Calculated properties

ScFeCo (Imma, No. 74) by DFT-PBE → V/N 14.1 Å³ per atom
YOCl (R-3m) by vdW-DF-cx → V/N 19.4 Å³ per atom [expt.: YOCl (P4/nmm): volume 16.75 Å³/atom (diffraction)]
SiClF3 (P21) by vdW-DF2 → V/N 19.0 Å³ per atom
KUO₂(AsO₄) (Cmme, No. 67) by DFT-PBE → V/N 20.4 Å³ per atom